With PET-OMat-S (machine-learned potential), we obtain for alpha-caustic soda [Cmcm, no. 63] an atomic volume of 11.3 Å3/atom. When NaOH (P21/m) is measured, the volume is 10.98 Å³/atom (diffraction).
Calculations on Al2WTi [Cmmm, no. 65] with MACE-MPA-0 (machine-learned potential) yield an atomic volume of 15.6 Å3/atom.
With DFT (PBEsol), we obtain for AlScTa2O8 [P2] (+1% uniaxial strain along [001]) an atomic volume of 10.9 Å3/atom.
Calculations on ordered W0.6Mo0.4 [Fmmm, no. 69] with PET-OMat-S (machine-learned potential) yield an atomic volume of 16.0 Å3/atom.